How well do first-principles methods describe Li3OBr antiperovskite?

Volume: calculated: PBE+D3 12.13 Å³/atom; GGA-PBEsol 12.2 Å³/atom; AFQMC on the volume (with the RPA's size correction) 12.29 Å³/atom; MACE-MPA-0 (machine-learned potential) 12.81 Å³/atom; GGA-PBE 12.68 Å³/atom; r2SCAN+rVV10 12.2 Å³/atom; LDA 11.7 Å³/atom; r²SCAN 12.35 Å³/atom; PET-OMAD-S+D3(BJ) (machine-learned potential) 11.57 Å³/atom; WC 12.56 Å³/atom; SevenNet-0 (machine-learned potential) 12.77 Å³/atom; r2SCAN+D4 12.23 Å³/atom | expt.: 13.35 Å³/atom (diffraction)
Lattice constant a: calculated: GGA-PBEsol 3.936 Å; r²SCAN 3.953 Å | expt.: 4.02 Å (antiperovskite); 4.056 Å (diffraction)